Calculated properties

Q: What does r2SCAN+rVV10 give for AlLu3O6 (space group R-3, rhombohedral)?
A: The electron effective mass is 0.41 electron masses.

Task: estimate the r2SCAN+U+rVV10 result for WNiCa2O6 (space group P21/c, monoclinic).
Answer: formation energy -2.64 eV per atom

Task: estimate the r2SCAN+rVV10 result for the (0001) face of TaTiN (space group P3m1, trigonal).
Answer: surface energy 3.30 J/m²

Q: What does r²SCAN give for Heusler MnRu2Si (space group Fm-3m, cubic)?
A: The density is 9.30 g/cm³, the energy above competing phases is -111 meV/atom, the cohesive energy is 5.69 eV/atom and the states at Fermi level is 0.49 per eV per atom.

Q: What does r²SCAN give for åkermanite-type CoSr2Si2O7?
A: The formation energy is -2.92 eV per atom.

Task: estimate the r²SCAN result for Nb2CaO6 (space group C2/m, monoclinic).
Answer: volume 13.8 Å³ per atom
Experiment gives Nb2CaO6 (Pbcn) a volume of 12.41 Å³/atom (diffraction).

Task: estimate the r2SCAN+rVV10 result for hcp Tc.
Answer: magnetic moment 0.00 μB per atom

Task: estimate the RPBE result for the (001) face of AgMg11Ba (space group C2/m, monoclinic) (remark: on the Mg side of (001), next to Mg, at a higher saddle than the lowest, with the bond at 1.19 Å).
Answer: transition-state energy for splitting N2 in RPBE 0.52 eV

Q: What does r²SCAN give for Sc6RuTe2 (space group P-62m)?
A: The elongation of the equilibrium shape is 1.64, the flatness of the equilibrium shape is 1, the share of the equilibrium shape on its main form of face is 67 %, the mean surface energy of the equilibrium shape is 0.87 J/m², the formation energy of a 5 nm particle is -0.632 eV per atom and the sphericity of the equilibrium shape is 0.90.

Task: estimate the a fit to the RPA's screening (on r2SCAN's bands) result for LaGaTeO6 (space group P-31c).
Answer: inverse range of the screening 1.41 Å⁻¹

Task: estimate the r2SCAN+rVV10 result for LaPtSn2 (space group Immm).
Answer: elongation of the equilibrium shape 1.17, flatness of the equilibrium shape 1.13, share of the equilibrium shape on its main form of face 27 %, mean surface energy of the equilibrium shape 1.112 J/m², formation energy of a 5 nm particle -0.754 eV per atom and sphericity of the equilibrium shape 0.94

Q: What does r²SCAN give for YMnSi (space group Pnma)?
A: The largest atomic moment is 3.66 μB, the magnetisation is 0.00 T, the size of the spin polarisation at Fermi level is 0.00 % and the lead of parallel spins over the best other order is -116 meV per magnetic atom.